Simulation summary

PBEsol gives FeSi2V2 (P4/mbm, no. 127) (remark: doubtful: two programs disagree under PBEsol) a reflectance (589 nm) of 54.12 % and an absorption index k at 589 nm of 3.191.
HSE06 predicts that rock-salt yttrium mononitride (-1% uniaxial strain along [001]) has a volume per atom of 14 A^3/atom. Experiment gives unstrained YN (Fm-3m) a volume of 14.65 Å³/atom (diffraction).
EAM (force field) gives Co5Ta3 (Cmmm, no. 65) (-3.6% uniaxial strain along [010]) (remark: doubtful: it relaxed to a cell whose proportions differ from the given one's by over 8%) a volume per atom of 13 A^3/atom.
HSE06 predicts that yttrium oxytungstate (Y2WO6) (C2/m, no. 12) has a calculated lowest direct band-gap energy E_dir of 3.414 eV.
PBEsol gives Ba2MoNbO6 (Fm-3m, no. 225) (at 10 GPa) (remark: not the ground state) a spin polarization ratio near the Fermi energy of 9.16 % and a maximum site-projected spin moment of 0.112 μ_B.
PBEsol gives C2A (Ca2Al2O5) (Ima2, no. 46) (at 2 GPa) a m_e* of 0.45 m_e.
HSE12 gives CsKPdSi2 (P-6m2, no. 187) (remark: doubtful) a hole effective mass (harmonic mean over directions) of 0.562 m_e.
PBEsol predicts that Al2N2TaTi3 (P-3m1, no. 164) (P-3m1 order with 17% unlike pairs) has an E_f of -1.2 eV atom⁻¹.